First-principles data

4Hc-TaSe₂ / PBE+D3(BJ) / volume: 21.0 Å³/atom; vs measured: volume 21.75 Å³/atom (diffraction)